Task: estimate the TM result for La6Pb3O2 in I4/mmm.
Answer: volume 29.1 Å³/atom

Task: estimate the mBEEF result for As4 Ge3 in P$\bar{4}$3m.
Answer: volume 22.8 Å³/atom

Task: estimate the r2SCAN result for ordered GaP$_{0.6}$Sb$_{0.4}$ in I$\bar{4}$m2.
Answer: volume 23.4 Å³/atom

Task: estimate the r2SCAN result for Be1 O1 in I4/m.
Answer: volume 8.0 Å³/atom
Experimentally, Be1 O1 (P63mc) has a volume of 6.90 Å³/atom (diffraction).

Q: What does HISS+SOC give for Al1 Ga4 Sb6 Sc1 in P3m1?
A: The volume is 29.6 Å³/atom.

Task: estimate the CHGNet 0.3.0 (machine-learned potential) result for Bi2 In2 O1 S5 in P1 ((010) biaxial strain, ε = -0.75%).
Answer: volume 23.7 Å³/atom

Task: estimate the OFR2 result for Ir1 Ni1 Si4 in R$\bar{3}$m.
Answer: volume 14.2 Å³/atom

Q: What does PBEsol give for CdMg3S4 in R3m (at 0.5 GPa)?
A: The volume is 22.9 Å³/atom.